Calculated properties

formula	space group	functional	remark	result	expt.
hexagonal MgAs2O6	P6_3/mcm, hexagonal	HSE06	-	computed smallest direct band-gap energy Eg,dir 5.45 eV; computed fundamental gap including spin–orbit effects 5.14 eV	-
orthorhombic C4H4Br4O4Pb3	Pbcn, orthorhombic	HSE06	-	computed smallest direct band-gap energy Eg,dir 4.19 eV; computed fundamental gap including spin–orbit effects 3.54 eV; computed lowest direct energy gap with spin–orbit effects 3.54 eV	optical gap = 3.71 eV (at an unstated temperature, from a Tauc plot of absorption)
triclinic AuBr2	P-1, triclinic	HSE06	-	computed smallest direct band-gap energy Eg,dir 1.46 eV; computed fundamental gap including spin–orbit effects 1.13 eV; computed lowest direct energy gap with spin–orbit effects 1.45 eV	-
orthorhombic Cs5NbS4Br2	Amm2, orthorhombic	HSE06	-	computed smallest direct band-gap energy Eg,dir 3.68 eV; computed fundamental gap including spin–orbit effects 3.61 eV	-
CaEuAsCl	R3m	HSE06	-	computed smallest direct band-gap energy Eg,dir 1.43 eV	-
trigonal Y2H2Br3Cl	P3m1, trigonal	HSE06	-	computed smallest direct band-gap energy Eg,dir 4.80 eV; computed fundamental gap including spin–orbit effects 4.70 eV	-
monoclinic Na4CdGe2Se6	C2, monoclinic	r2SCAN	-	computed smallest direct band-gap energy Eg,dir 2.37 eV	-
monoclinic Rb3Ce2AcSe6	C2/m, monoclinic	HSE06	-	computed smallest direct band-gap energy Eg,dir 3.31 eV	-
babingtonite (Ca2Fe2Si5O14(OH))	-	HSE06	-	computed smallest direct band-gap energy Eg,dir 1.56 eV	-
monoclinic BaCuFeF7	Cc, monoclinic	HSE06	-	computed smallest direct band-gap energy Eg,dir 3.91 eV	-
rhombohedral lanthanum gallate	-	HSE06	-	computed smallest direct band-gap energy Eg,dir 5.61 eV; computed fundamental gap including spin–orbit effects 5.47 eV	LaGaO3 (Pnma): band gap = 4.4 eV
triclinic Li2CrSnF6	P1, triclinic	r²SCAN+U	-	computed smallest direct band-gap energy Eg,dir 2.84 eV; computed fundamental gap including spin–orbit effects 2.82 eV	-
orthorhombic ZnNiTiO(PO4)2	Pnma, orthorhombic	HSE06	-	computed smallest direct band-gap energy Eg,dir 4.87 eV	-
Ba4YU3O12	C2/m	r²SCAN+U	-	computed smallest direct band-gap energy Eg,dir 1.19 eV; computed fundamental gap including spin–orbit effects 0.92 eV	-
(HBr)2(HI)	Cmc21	HSE06	-	computed smallest direct band-gap energy Eg,dir 4.76 eV; computed fundamental gap including spin–orbit effects 4.45 eV; computed lowest direct energy gap with spin–orbit effects 4.47 eV	-
rhombohedral magnesium orthovanadate	R-3m, rhombohedral	HSE06	-	computed smallest direct band-gap energy Eg,dir 5.00 eV; computed fundamental gap including spin–orbit effects 4.98 eV	Mg3V2O8 (Cmce): optical gap = 3.85 eV (fundamental absorption boundary, optical absorption)
triclinic OsSi4As4	P1, triclinic	HSE06	-	computed smallest direct band-gap energy Eg,dir 2.29 eV; computed fundamental gap including spin–orbit effects 1.81 eV; computed lowest direct energy gap with spin–orbit effects 2.20 eV	-
orthorhombic samarium metaphosphate	C222_1, orthorhombic	r2SCAN	4f levels left out	computed smallest direct band-gap energy Eg,dir 6.34 eV	-
trigonal Sr2(OH)2ICl	P3m1, trigonal	HSE06	-	computed smallest direct band-gap energy Eg,dir 4.38 eV; computed fundamental gap including spin–orbit effects 4.01 eV; computed lowest direct energy gap with spin–orbit effects 4.01 eV	-
orthorhombic CsCaScF6	Imma, orthorhombic	r2SCAN	-	computed smallest direct band-gap energy Eg,dir 7.10 eV	-
monoclinic C6H5N3	P2_1/m, monoclinic	HSE06	-	computed smallest direct band-gap energy Eg,dir 4.03 eV; computed fundamental gap including spin–orbit effects 3.91 eV	-
monoclinic C16H12Cu2HgI4N2S	C2/c, monoclinic	HSE06	-	computed smallest direct band-gap energy Eg,dir 2.45 eV; computed fundamental gap including spin–orbit effects 2.36 eV; computed lowest direct energy gap with spin–orbit effects 2.36 eV	-
orthorhombic Ra4Cu2Sc2O9	Fmmm, orthorhombic	HSE06	-	computed smallest direct band-gap energy Eg,dir 2.36 eV; computed fundamental gap including spin–orbit effects 2.27 eV	-
ZnCo2Se4	Fd-3m	HSE06	-	computed smallest direct band-gap energy Eg,dir 1.80 eV; computed fundamental gap including spin–orbit effects 0.91 eV; computed lowest direct energy gap with spin–orbit effects 1.65 eV	-
tetragonal Na2SrCoO4	I-4, tetragonal	HSE06	-	computed smallest direct band-gap energy Eg,dir 2.70 eV	-
triclinic C12H12O2S	P1, triclinic	HSE06	-	computed smallest direct band-gap energy Eg,dir 3.40 eV; computed fundamental gap including spin–orbit effects 3.30 eV	-
tetragonal Sr3Cu2O4I2	I4/mmm, tetragonal	HSE06	-	computed smallest direct band-gap energy Eg,dir 2.08 eV	-
trigonal LiHgPaCl6	P-31c, trigonal	HSE06	-	computed smallest direct band-gap energy Eg,dir 2.02 eV; computed fundamental gap including spin–orbit effects 1.86 eV; computed lowest direct energy gap with spin–orbit effects 1.86 eV	-
triclinic Cs2LiPS4	P-1, triclinic	HSE06	-	computed smallest direct band-gap energy Eg,dir 4.02 eV; computed fundamental gap including spin–orbit effects 4.01 eV	-
Si	Imma	HSE06	-	computed smallest direct band-gap energy Eg,dir 1.52 eV; computed fundamental gap including spin–orbit effects 1.44 eV	Si (Fd-3m): smallest direct gap = 3.3 eV (approximate direct optical transition threshold); Si (phase not stated): band gap = 1.12 eV (indirect, intrinsic)
RbSrCo2Br8	P-1	HSE06	-	computed smallest direct band-gap energy Eg,dir 0.99 eV	-
rhombohedral LaZnGeBr	R-3m, rhombohedral	HSE06	-	computed smallest direct band-gap energy Eg,dir 1.32 eV; computed fundamental gap including spin–orbit effects 0.79 eV	-